Computed values

* LiYF4 (space group I4_1/a): HSE06+D3 (remark: without LO-TO splitting) maximum zone-center phonon frequency (no LO-TO splitting) 481 cm-1; vs lab value: highest zone-centre phonon = 447 cm⁻¹ (Raman)
* VAu2 (space group Cmcm): SCAN (remark: in its own antiferromagnetic order) magnetization M 0.00 Bohr magnetons per atom
* pyrite-type PtSb2: HSEsol elastic stiffness constant C33 278 GPa, elastic stiffness constant C44 64.0 GPa, elastic stiffness constant C66 64.0 GPa; vs lab value: C44 = 59 GPa (pyrite, single crystal, 298 K, ultrasonic pulse-echo)
* 2H-SnS2 (space group P-3m1), on the r2SCAN+rVV10 structure: r2SCAN with spin-orbit coupling, by independent particles and with the shift to HSE06's gap, at long wavelengths real part of the refractive index 2.64, linear birefringence 0.124; vs lab value: refractive index = 2.72 (CdI2 type, single crystal, at 2100 nm, in the basal plane, 300 K, reflectivity), size of the birefringence = 0.69 (CdI2 type, single crystal, at 690 nm)
* CuB2O4 (space group I-42d), on the r2SCAN structure: r2SCAN with independent particles and HSE06's gap, at 589 nm real part of the refractive index 1.80, linear birefringence 0.0517; vs lab value: refractive index = 1.75 (at 589 nm), size of the birefringence = 0.0031 (at 800 nm, 293 K, static birefringence at the 1.55 eV probe energy)
* monoclinic As2Te3: MS2 elastic stiffness constant C33 43.1 GPa, elastic stiffness constant C44 41.4 GPa, elastic stiffness constant C66 14.3 GPa
* L21 Co2TiAl: LDA cell parameter a 5.697 Å; vs lab value: a = 5.848 Å (298 K)
* MnGa4 (space group Im-3m): LAK V/N 18.7 A^3/atom